Simulation summary

Formula & Space group & Case & lab value & Theory & Remark & Result \\
\hline
AlAs$_{3}$GaIn & Imm2 & (100) slab, t$_{film}$ = 6.2 Å & - & HSE06@PBE & - & electron affinity 4.61 eV \\
Cd$_{2}$HgMg$_{2}$Se$_{4}$Te & C2 & (100) slab, t$_{film}$ = 14.5 Å & - & optB88-vdW & doubtful: the cells may differ in a second way, such as a distortion that only some of them made, so their differences needn't come from the stated change & theoretical minimum direct energy gap 0.959 eV \\
NbSSe & R3m & - & - & PET-MAD-S 1.6 (machine-learned potential) & doubtful: it includes the strain energy of another functional's geometry & formation energy -1.09 eV/atom \\
PbTi$_{3}$ & P6$_{3}$/mmc & (0001) slab, t$_{film}$ = 4.7 Å & - & r2SCAN & - & mean density of states in a window of roughly ±0.2 eV centred on E$_{F}$ 1.910 states/eV per atom \\
AsGaIn$_{2}$P$_{2}$ & Imm2 & (010) slab, t$_{film}$ = 6.1 Å & - & HSE06@PBE & - & theoretical band-gap energy 1.09 eV \\
Sc3InAlN5 & Imm2 & - & - & SevenNet-l3i5 (machine-learned potential) & - & average volume per atom 11.3 Å³/atom \\
Pt2Mo-type Ni$_{2}$V & Immm & (110) slab, t$_{film}$ = 10.2 Å & - & revPBE & doubtful: it includes the strain energy of another functional's geometry & surface energy per unit area 2.06 J/m^2 \\
Se & P3$_{1}$21 & - & volume = 27.10 Å³/atom (diffraction) & PET-MAD-S 1.6+D3(BJ) (machine-learned potential) & doubtful: it relaxed to a cell whose proportions differ from the given one's by over 8% & average volume per atom 27.6 Å³/atom \\
GeHf$_{4}$O$_{16}$SiSn$_{2}$ & P-4m2 & - & - & PBEsol & doubtful: it includes the strain energy of another functional's geometry & formation energy -2.64 eV/atom \\
O$_{3}$PbS & - & two-dimensional (2D) nanosheet & - & PBEsol & - & mean NN distance 1.696 Å; thickness t measured between outermost atomic centres 2.619 Å; lattice parameter a 5.634 Å; lattice parameter b 6.630 Å; mean bond length at the S site for 3-fold coordination 1.553 Å \\
Al$_{2}$N$_{3}$Sc & P-3m1 & (10-10) slab, t$_{film}$ = 9.1 Å & - & BLYP & doubtful: it includes the strain energy of another functional's geometry & surface energy per unit area 1.12 J/m^2 \\
FePdV$_{2}$ & P4/mmm & - & - & PET-OMat-S (machine-learned potential) & - & VRH shear modulus G 63.52 GPa; E$_{Hill}$ 171.9 GPa; c$_{11}$ 330.5 GPa; c$_{12}$ 113.0 GPa; c$_{13}$ 145.3 GPa; c$_{33}$ 291.8 GPa \\
Co$_{2}$Ge$_{2}$La & I4/mmm & Gd at the La position, 1-in-5 replacement & - & LDA+U & - & mean density of states in a window of roughly ±0.4 eV centred on E$_{F}$ 0.857 states/eV per atom; spin polarization around the Fermi energy 0.85 %; total spin moment per cell 7.292 μ_B; largest on-site spin moment 7.096 μ_B \\
C$_{2}$HfTi & R-3m & (10-10) slab, t$_{film}$ = 5.5 Å & - & PBE & - & mean NN distance 2.045 Å; distance between the top and bottom atomic planes of the slab 4.315 Å; closest atom–atom distance 1.961 Å \\
B3 AlP & - & (110) slab, t$_{film}$ = 3.9 Å & - & PBEsol & - & electron affinity 3.86 eV \\
HfPd$_{12}$Th$_{3}$ & P-3m1 & neutral vacant Th site (site 1 of 2), supercell size: 32 atoms, reference: pure elements & - & r2SCAN & - & energy of formation 4.62 eV \\
Ge$_{4}$Si$_{3}$Sn & P1 & neutral Si on the Ge site (site 6 of 8), calculated in a cell of 32 atoms & - & HSE06 & - & theoretical largest energy gap near the Fermi level 0.611 eV; theoretical ε(lowest unoccupied) − ε(highest occupied) 0.611 eV \\
InCu7O4 & C2/m & neutral Cu vacancy (site 2 of 4), 24-atom cell, from the pure elements & - & PBEsol & - & energy of formation 0.39 eV \\
rock-salt SnSe & Fm-3m & (110) surface, 14.9 Å film & bulk SnSe (orthorhombic distorted rock salt): band gap = 0.9 eV (300 K, indirect) & PBE & - & theoretical band-gap energy 0.00 eV \\
CoNiPd & P3m1 & (11-20) slab, t$_{film}$ = 6.6 Å & - & EAM (force field) & - & surface energy per unit area 1.87 J/m^2 \\
AsFeNa & P4/nmm & (100) slab, t$_{film}$ = 5.9 Å & - & PBE & doubtful & mean density of states in a window of roughly ±0.2 eV centred on E$_{F}$ 1.282 states/eV per atom \\
AsIn$_{2}$Sb & R3m & (11-20) slab, t$_{film}$ = 11.2 Å & InAs0.50Sb0.50 (alloy, zinc blende, F-43m): band gap = 0.11 eV (film, 5 K, magneto-infrared transmission) & PBE+D3(BJ) & - & theoretical band-gap energy 0.60 eV \\
Mn$_{3}$S$_{2}$Se & Immm & (010) slab, t$_{film}$ = 4.9 Å & - & revPBE & - & magnetic moment 2.05 μB per atom \\
CaO$_{6}$SrTi$_{2}$ & Fm-3m & - & - & rigid-ion Morse (force field) & - & VRH shear modulus G 100.5 GPa; E$_{Hill}$ 252.7 GPa \\